Calculated properties

Within BEEF-vdW, Mo5Ge3 (P63/mcm) is found to have a volume of 15.5 Å3/atom.
Within r2SCAN0, NaCl-type LiH is found to have a volume of 8.0 Å3/atom. In the lab, it shows a volume of 8.45 Å³/atom (diffraction).
Within SCAN, monoclinic K$_4$Ge(P$_2$S$_6$)$_2$ (C2/c, no. 15) is found to have a volume of 26.3 Å3/atom. In the lab, it shows a volume of 25.91 Å³/atom (293 K, diffraction).
Within HSEsol, orthorhombic CsTmZnTe$_3$ (Cmcm, no. 63) is found to have a volume of 34.7 Å3/atom. In the lab, it shows a volume of 34.86 Å³/atom (153 K, diffraction).
B2 MgAg (Pm-3m) was studied in r2SCAN+rVV10, where its volume equals 17.8 Å3/atom. Experiment gives MgAg (Pm-3m) a volume of 16.85 Å³/atom (diffraction).
D022 VNi3 (I4/mmm) was studied in GGA-PBE, where its volume equals 11.2 Å3/atom. Experimentally, VNi3 (I4/mmm) has a volume of 11.31 Å³/atom (diffraction).
monoclinic ErCl$_3$ (C2/m, no. 12) was studied in vdW-DF3-opt2, where its volume equals 28.8 Å3/atom.
orthorhombic Ag$_2$WO$_4$ (Pnn2, no. 34) was studied in r2SCAN0, where its volume equals 13.8 Å3/atom.